PET-OMat-S (machine-learned potential) gives GaO6Sr2Ta (Fm-3m) (+3% biaxial strain parallel to (110)) a volume of 13.2 Å³/atom. Experimentally, unstrained GaO6Sr2Ta (I4/m) has a volume of 12.27 Å³/atom (298 K, diffraction). PET-OMat-S (machine-learned potential) gives BCr6SiSn (P-6) a heat of formation of -0.01 eV/atom.